Benchmark for Cs2In6Ge3Te14 (P-3m1)

Density. Calculations give 5.22 g/cm³ with r2SCAN+rVV10 and 5.01 g/cm³ with r2SCAN. Measurements give 5.3 g/cm³ (trigonal, X-ray density).

Volume. Calculations give 39.26 Å³/atom with r2SCAN and 37.65 Å³/atom with r2SCAN+rVV10. Measurements give 37.08 Å³/atom (293 K, diffraction).